When HfZrTc4 (space group F-43m) is calculated with DFT (PBEsol), the volume is 16.5 Å^3/atom.
When CaGeN2 (space group I-42d) is calculated with r2SCAN meta-GGA, the volume is 13.1 Å^3/atom.
We ran r2SCAN meta-GGA on TlVOF4 (space group P4) and found that its volume is 16.6 Å^3/atom.
We ran HSE06 hybrid DFT on P3N5 (space group Imm2) and found that its volume is 10.9 Å^3/atom. Experimentally, P3N5 (Imm2) has a volume of 9.25 Å³/atom (diffraction).